{"compound": "Zr₅NbC₃N₃", "space_group": "P3m1", "method": "PBE", "atomic volume [A^3/atom]": 12.3}
{"compound": "YScAlN₃", "space_group": "Imm2", "system": "uniaxial strain ε = +1.2% along [001]", "method": "r2SCAN", "atomic volume [A^3/atom]": 11.7}
{"compound": "zinc oxide (ZnO)", "space_group": "P4/mmm", "system": "-3% isotropic strain within the (001) plane", "method": "LDA+U", "atomic volume [A^3/atom]": 12.7, "measured": "unstrained ZnO (P63mc): volume 11.90 Å³/atom (293 K, diffraction)"}
{"compound": "NaLiVF₆", "space_group": "P1", "method": "PBE+U", "atomic volume [A^3/atom]": 12.8}
{"compound": "PtNi₃Si₄", "space_group": "Cmc2₁", "system": "uniaxial strain ε = -1.6% along [010]", "method": "PET-OMAD-S (machine-learned potential)", "atomic volume [A^3/atom]": 12.6}
{"compound": "TiTa₂W₃", "space_group": "P2/m", "system": "-1.2% isotropic strain within the (100) plane", "method": "r2SCAN", "atomic volume [A^3/atom]": 16.4}
{"compound": "Ba₂ZrTiSe₆", "space_group": "P3̄m1", "method": "PBEsol", "atomic volume [A^3/atom]": 25.9}
{"compound": "MgZnO₂", "space_group": "I4₁/amd", "system": "uniaxial strain ε = +0.5% along [100]", "method": "PET-OMAD-S (machine-learned potential)", "atomic volume [A^3/atom]": 9.6}
{"compound": "LiInO2", "space_group": "P41212", "method": "SevenNet-0+D3(BJ) (machine-learned potential)", "atomic volume [A^3/atom]": 13.5}
{"compound": "WTi₂V₂C₅", "space_group": "R3m", "system": "+0.8% isotropic strain within the (0001) plane", "method": "PET-MAD-S 1.6 (machine-learned potential)", "atomic volume [A^3/atom]": 9.8}
{"compound": "silica (SiO₂)", "space_group": "Cmce", "method": "PBEsol", "atomic volume [A^3/atom]": 17.4, "measured": "SiO2 (P3221): volume 12.55 Å³/atom (diffraction)"}
{"compound": "Sc2In3AlN6", "space_group": "Fmmm", "method": "PBE", "atomic volume [A^3/atom]": 11.9}
{"compound": "Ga₂NAs", "space_group": "P3m1", "system": "-1.2% isotropic strain within the (0001) plane", "method": "PBEsol", "atomic volume [A^3/atom]": 16.3}
{"compound": "Sc₃In₂N₅", "space_group": "R3̄m", "system": "uniaxial strain ε = +1% along [0001]", "method": "PET-OMAD-S+D3(BJ) (machine-learned potential)", "atomic volume [A^3/atom]": 11.5}
{"compound": "K3Co2Cl7", "space_group": "I4/mmm", "method": "PET-OMat-S (machine-learned potential)", "atomic volume [A^3/atom]": 25.6}
{"compound": "Pt", "space_group": "Fm-3m", "method": "GFN1-xTB (tight binding)", "atomic volume [A^3/atom]": 17.3, "measured": "volume 15.09 Å³/atom (diffraction)"}
{"compound": "Cs₂CdSeSO₆", "space_group": "R3m", "system": "at 3 gigapascals", "method": "PBEsol", "atomic volume [A^3/atom]": 16.8}
{"compound": "zinc-blende InP", "space_group": "F-43m", "method": "PBEsol+D3(BJ)", "atomic volume [A^3/atom]": 24.7, "measured": "volume 25.41 Å³/atom (diffraction)"}
{"compound": "Mn₂NiO₃", "space_group": "P3̄m1", "system": "uniaxial strain ε = -2.4% along [0001]", "method": "rigid-ion Morse (force field)", "atomic volume [A^3/atom]": 10.2}
{"compound": "4H-silicon carbide", "method": "PET-OMat-S (machine-learned potential)", "atomic volume [A^3/atom]": 10.5, "measured": "SiC (R3m): volume 10.33 Å³/atom (diffraction)"}
{"compound": "CoVC₂", "space_group": "Pnma", "method": "PBE", "atomic volume [A^3/atom]": 8.1}
{"compound": "Sr₂ZrPbO₆", "space_group": "P4/mmm", "method": "LDA", "atomic volume [A^3/atom]": 14.3}
{"compound": "Pb₂NbZrO₆", "space_group": "Fm3̄m", "system": "uniaxial strain ε = +1.5% along [110]", "method": "PET-OMAD-S (machine-learned potential)", "atomic volume [A^3/atom]": 13.7}
{"compound": "titanium orthosilicate (TiSiO₄)", "space_group": "C2", "system": "+2% isotropic strain within the (010) plane", "method": "rigid-ion Morse (force field)", "atomic volume [A^3/atom]": 14.5}